PBE0 run on sylvanite AgAuTe₄ finished: theoretical bandgap = 0.74 eV [observed: band gap 0 eV (metallic, no gap)]
HSE06+D3 run on zinc-blende aluminum phosphide in F-43m (remark: of the electrons alone, at long wavelengths) finished: real part of the refractive index = 2.68, linear birefringence = 0.000 [observed: refractive index 2.85 (at 630 nm)]
DFT-LDA run on orthorhombic heptachromium tricarbide finished: lattice parameter a = 4.412 Å, b-axis lattice constant = 6.788 Å, length of lattice vector c = 11.859 Å [observed: a = 4.526, b = 7.01, c = 12.142 Å (diffraction, on the paper's own axes)]
revPBE run on KTP-type rubidium titanyl phosphate finished: theoretical E_g (direct) = 3.06 eV [observed: optical gap 3.22 eV (along c, polarized transmission)]
G0W0 from r²SCAN run on Cs₅P₅Se₁₂ in P-4, at the r2SCAN+rVV10 geometry finished: theoretical bandgap = 2.86 eV [observed: optical gap 2.17 eV (approximate absorption edge)]
BEEF-vdW run on RbInS₂ in C2/c finished: theoretical E_g (direct) = 2.13 eV
B3LYP run on magnesium aluminate spinel in Fd-3m finished: ε_∞ = 2.84 [observed: electronic permittivity 3 (square of refractive index)]
HSE06 hybrid DFT run on γ-tin nitride finished: formation energy from the elements = 0.23 eV atom⁻¹
SCAN run on bismuth zinc oxyborate in Pba2 finished: aggregate shear modulus = 49.1 GPa, tensile modulus (isotropic) = 128 GPa, Poisson coefficient ν in the isotropic approximation = 0.300, elastic stiffness coefficient c11 = 180 GPa, elastic stiffness coefficient c12 = 69.5 GPa, elastic stiffness coefficient c13 = 75.0 GPa
B3LYP run on YAG (Y3Al5O12) in Ia-3d finished: theoretical E_g (direct) = 6.61 eV [observed: optical gap 6.4 eV (garnet, single crystal)]
B3LYP run on KTP-type potassium titanyl arsenate finished: volume per atom = 15.0 Å³ per atom [observed: volume 14.57 Å³/atom (diffraction)]
DFT (PBE) run on palladium ditelluride in P-3m1 finished: lattice parameter a = 4.103 Å, length of lattice vector c = 5.207 Å [observed: a = 4.037, c = 5.126 Å (Cd(OH)2 type, 293 K, X-ray powder diffraction)]
AM05 run on Ruddlesden–Popper Sr₃Ti₂O₇ finished: volume per atom = 12.8 Å³ per atom [observed: volume 12.92 Å³/atom (diffraction)]
r2SCAN meta-GGA run on orthorhombic yttrium orthoferrite finished: energy required to separate the solid into free neutral atoms = 6.26 eV atom⁻¹
DFT (PBEsol) run on C14 Laves phase HfMn₂ finished: lattice parameter a = 4.827 Å, length of lattice vector c = 8.021 Å [observed: a = 5.007, c = 8.237 Å (MgZn2 type (C14))]
PBE+U run on Mn2Mo3O8 in P63mc (remark: it relaxed far from the starting structure) finished: lattice parameter a = 6.287 Å, length of lattice vector c = 9.822 Å [observed: a = 5.798, c = 10.271 Å (single crystal, 300 K, single-crystal X-ray diffraction)]
vdW-DF3-opt2 run on ZnCr₂Se₄ in Fd-3m finished: net magnetization = 0.86 Bohr magnetons per atom [observed: saturation moment per atom 0.82 μB (spinel, in a saturating field, 5 K, magnetometry)]
B3LYP run on Cs₂AgF₄ in Cmce finished: formation energy from the elements = -2.27 eV atom⁻¹
r2SCAN meta-GGA run on Ba₂BiInS₅ in Cmc2₁ finished: energy required to separate the solid into free neutral atoms = 4.09 eV atom⁻¹
MS2 run on Rb₂Zn₃(SeO₃)₄ in P2₁/c finished: volume per atom = 17.7 Å³ per atom [observed: volume 17.32 Å³/atom (293 K, diffraction)]
r²SCAN+D3 run on ZnCr2O4 in Fd-3m (remark: with HSE06's ε∞) finished: highest Γ-point phonon frequency including LO-TO splitting = 723 cm-1
LAK run on Ba2BiFeS5 in Pnma finished: formation energy from the elements = -1.45 eV atom⁻¹
revPBE run on spinel sodium molybdate finished: lattice parameter a = 9.370 Å [observed: a = 9.109 Å (298 K, time-of-flight neutron powder diffraction)]
MS2 run on LaAu₂Ge₂ in I4/mmm finished: formation energy from the elements = -0.66 eV atom⁻¹
RPBE run on Cr2N in P-31m (remark: in its own antiferromagnetic order) finished: net magnetization = 0.00 Bohr magnetons per atom
optB88-vdW run on YbAs in Fm-3m finished: aggregate shear modulus = 31.5 GPa, tensile modulus (isotropic) = 80.7 GPa, Poisson coefficient ν in the isotropic approximation = 0.282, elastic stiffness coefficient c11 = 152 GPa, elastic stiffness coefficient c12 = 16.3 GPa, elastic stiffness coefficient c13 = 16.3 GPa [observed: C11 250.5 GPa (NaCl structure, single crystal, Brillouin scattering), C12 147.8 GPa (NaCl structure, single crystal, Brillouin scattering)]
vdW-DF2 run on triclinic copper tungstate in P-1 finished: volume per atom = 12.3 Å³ per atom [observed: volume 11.10 Å³/atom (diffraction)]
revPBE run on antifluorite sodium selenide in Fm-3m finished: formation energy from the elements = -1.05 eV atom⁻¹ [observed: formation enthalpy -337.7 kJ/mol, or -1.167 eV/atom (single crystal, 298.15 K, average of two measurements, solution calorimetry)]
AM05 run on B19 TiPd in Pmma finished: local spin moment on Ti = 0.00 μB
RPBE run on URu₂Si₂ in I4/mmm (remark: without LO-TO splitting) finished: highest-frequency Γ mode without LO–TO splitting = 426 cm-1 [observed: highest zone-centre phonon 429.1 cm⁻¹ (body-centred tetragonal, single crystal, inelastic neutron scattering)]
HSE06 hybrid DFT run on half-Heusler TiPtSn finished: theoretical bandgap = 1.33 eV
rVV10 run on sodium chlorate in P2₁3 finished: lattice parameter a = 6.543 Å [observed: a = 6.576 Å (single crystal, 298.2 K, X-ray diffraction)]